Computed values

1. MgInAsSe (No. 160): r2SCAN bulk modulus 53 GPa
2. In3Al2Sb4As (Imm2): PET-OMat-S (machine-learned potential) bulk modulus 44 GPa
3. CoPd$_5$ (No. 65): PET-OMat-S (machine-learned potential) bulk modulus 155 GPa
4. Au (No. 63): r2SCAN bulk modulus 150 GPa [observed: Au (fcc, Fm-3m): bulk modulus 167 GPa (ultrasonic)]
5. ordered Zr$_{0.2}$Ti$_{0.8}$Se$_2$ (No. 164): r2SCAN+D3(BJ) bulk modulus 36 GPa
6. BaAgAl3 (I4mm): HSE06 bulk modulus 55 GPa
7. La$_5$Ag$_2$Sn (No. 140): PET-OMat-S (machine-learned potential) bulk modulus 40 GPa
8. Sr3Mg3SeTeS4 (C2): PET-MAD-S 1.6 (machine-learned potential) bulk modulus 53 GPa